formula; symmetry; system; method; result; lab value
LiBiSeTe; Pmn21; uniaxially strained by +2% along [001]; DFT (PBEsol); computed smallest direct gap 1.068 eV; -
Sc2O3; R-3c; -; CHGNet 0.3.0 (machine-learned potential); volume 11.9 Å³ per atom; Sc2O3 (Ia-3): volume = 11.96 Å³/atom (diffraction)
ordered BaZr0.75Ti0.25O3; P4/mmm; -; DFT (PBEsol); volume 14.1 Å³ per atom; -
w-BN; -; -; HSE06@PBE; computed band gap 6.62 eV; BN (phase not stated): band gap = 6.4 eV (300 K, indirect)